DFT results

1. zinc-blende CdTe in F-43m, (110) surface, 4.7 Å film: LDA electron affinity (EA) 3.8 eV [measured: CdTe (F-43m): electron affinity 4.28 eV]
2. scandium copper indium oxide ScCu$_{2}$InO$_{4}$ in C2/m, No. 12, (010) surface plane, 6.5 Å slab: GGA-PBEsol surface formation energy 1.0 J m⁻²
3. calcium lead telluride CaPbTe$_{2}$, (11$\bar{2}$0) thin film, ~9 Å thick ({110} of the parent cubic lattice), outermost Te replaced by S: GGA-PBEsol electron affinity (EA) 3.1 eV
4. lanthanum gallium aluminum arsenide La$_{2}$GaAl$_{2}$As in Imm2, No. 44, neutral La-on-Ga antisite, 30-atom supercell: GGA-PBEsol density of states N(E) averaged over approximately E$_{F}$ ± 0.4 eV 0.445 states/eV per atom
5. ordered In$_{0.25}$Al$_{0.75}$P$_{0.5}$As$_{0.5}$ in Pm, No. 6, Sn dopant on a P site (next to 3 Al and 1 In), biaxial strain: +2.4%, strain plane: (001) ({0001} in the hexagonal basis), doping level: 1 in 8: GGA-PBE (remark: doubtful: the moment doesn't fit the electron count, so bands are partly filled on this k-mesh) M$_{tot}$ per cell 0.576 μB, maximum site-projected spin moment 0.104 μB
6. CuPt-ordered Ga2PAs in R3m, (11-20) surface, 6.0 Å film: LDA ionisation energy 5.4 eV
7. gallium aluminum nitride GaAl$_{2}$N$_{3}$ in P6$_{3}$mc, No. 186: HSE theoretical maximum bandgap in the neighbourhood of the Fermi energy 4.564 eV, theoretical E$_{LUMO}$ − E$_{HOMO}$ 4.564 eV [measured: GaAl2N3 (alloy, P63mc): band gap 4.87 eV (film, optical transmittance and reflectance)]
8. Al-Os compound Al$_{13}$Os$_{4}$ in C2/m, No. 12: GGA-PBE lattice parameter along the a axis 17.72 Å, lattice constant b 4.241 Å, lattice parameter c 7.815 Å, conventional unit-cell parameter β 115.8 °
9. Bi4S3Te3 in Cm, (010) surface, 6.3 Å film: RPBE+D3 (remark: doubtful: the cell's symmetry or starting geometry may have kept it from a lower structure) theoretical bandgap 0.7 eV [measured: bulk Bi2Te1.5S1.5 (alloy, R-3m): band gap 0.2 eV (ARPES at 10-80 K)]
10. PtSeTe in P3m1, No. 156: GGA-PBEsol density of states N(E) averaged over approximately E$_{F}$ ± 0.4 eV 0.343 states/eV per atom
11. B$_{2}$NP in P3m1, No. 156, (11$\bar{2}$0) surface plane, 4.3 Å slab: HSE electron affinity (EA) 4.9 eV
12. tungsten cobalt boride WCoB in Pnma, No. 62, (001) surface plane, 13.1 Å slab: GGA-PBE work function φ 4.2 eV
13. tantalum monoboride, (110) thin film, ≈11-Å-thick layer: LDA density of states N(E) averaged over approximately E$_{F}$ ± 0.2 eV 0.542 states/eV per atom
14. PdPTe in Cm, No. 8, (010) surface plane, 5.4 Å slab: LDA ⟨d$_{NN}$⟩ 2.404 Å, slab thickness between the outermost nuclei 3.862 Å, minimum interatomic distance 2.328 Å
15. ordered Sn$_{0.5}$Ge$_{0.25}$Si$_{0.25}$ in P3m1, No. 156: r²SCAN density of states N(E) averaged over approximately E$_{F}$ ± 0.4 eV 0.114 states/eV per atom
16. ordered PbS$_{0.5}$Se$_{0.5}$ in P4/nmm, No. 129, (100) surface plane, 8.5 Å slab: r²SCAN surface formation energy 0.3 J m⁻²
17. SnGeSi in P$\bar{3}$m1, No. 164, Ga dopant on a Si site, sublattice concentration 1/8: GGA-PBEsol lattice parameter along the a axis 4.145 Å, lattice parameter c 10.28 Å, average of the 4 shortest interatomic distances from the doping site 2.476 Å, volume change per atom 0.275 %
18. CuSr$_{2}$O$_{2}$I$_{2}$ in I4/mmm, No. 139, freestanding sheet, 2 monolayers: PBE+D3 (remark: doubtful) density of states N(E) averaged over approximately E$_{F}$ ± 0.2 eV 0.145 states/eV per atom
19. ordered Hf$_{0.75}$Ti$_{1.25}$N in Amm2, No. 38: LDA density of states N(E) averaged over approximately E$_{F}$ ± 0.4 eV 0.497 states/eV per atom
20. 2H-gallium monoarsenide, (10$\bar{1}$0) surface plane, 13.8 Å slab: PBE+D3(BJ) electron affinity (EA) 4.0 eV [measured: GaAs (F-43m): electron affinity 4.07 eV (p-type)]
21. Zr$_{2}$Hf$_{2}$CN$_{3}$ in R$\bar{3}$m, No. 166, B dopant on a N site (next to 3 Hf and 3 Zr), sublattice concentration 1/12: GGA-PBE lattice parameter along the a axis 3.266 Å, lattice parameter c 31.97 Å, average of the 6 shortest interatomic distances from the doping site 2.321 Å, volume change per atom 1.175 %
22. SiGeN$_{2}$O in P2$_{1}$, No. 4, As dopant on an O site, 16.7% As-doped: HSE06@PBE theoretical maximum bandgap in the neighbourhood of the Fermi energy 2.011 eV, theoretical E$_{LUMO}$ − E$_{HOMO}$ 1.969 eV, M$_{tot}$ per cell 1 μB, maximum site-projected spin moment 0.308 μB
23. Pb3Zr2TiO9 in P3m1: PBE+U theoretical bandgap 2.8 eV
24. BiSnSbSe$_{4}$ in R3m, No. 160, neutral Sb vacancy, 28-atom supercell: rev-vdW-DF2 mean radial shift ⟨Δr⟩ of the defect's first neighbours (negative if inward) 0.039 Å, max. displacement of host atoms 0.162 Å
25. In2GaAl2As5 in R3m, (11-20) surface, 8.3 Å film: GGA-PBEsol surface formation energy 0.6 J m⁻²
26. HfSSe in P3m1, No. 156, Br dopant on a S site, sublattice concentration 1/9: LAK (remark: doubtful) M$_{tot}$ per cell 0.427 μB, maximum site-projected spin moment 0.034 μB
27. ordered Sc$_{0.6}$Al$_{0.4}$N in Immm, No. 71: GGA-PBEsol (remark: doubtful) m$_{e}$* 0.34 m0
28. hafnium oxysulfide in P2$_{1}$3, No. 198: MACE-MPA-0 (machine-learned potential) mean atomic volume 15 Å^3/atom
29. vanadium niobium oxide VNbO$_{4}$ in Imm2, No. 44, (100) surface plane, 4.0 Å slab: GGA-PBE maximum site-projected spin moment 1.583 μB
30. α-Ga2O3 in R-3c, (0001) surface, 4.5 Å film: GGA-PBE ionisation energy 6.3 eV
31. Au5Sn in R32, Ga substituting for Sn, 1 in 4: PBE+D3(BJ) (remark: doubtful: it includes the strain energy of another functional's geometry) substitutional energy -0.2 eV
32. α-quartz silicon(IV) oxide in P3$_{1}$21, No. 152, (0001) surface plane, 12.9 Å slab: GGA-PBE electron affinity (EA) 4.7 eV [measured: SiO2 (amorphous): electron affinity 0.9 eV (298 K)]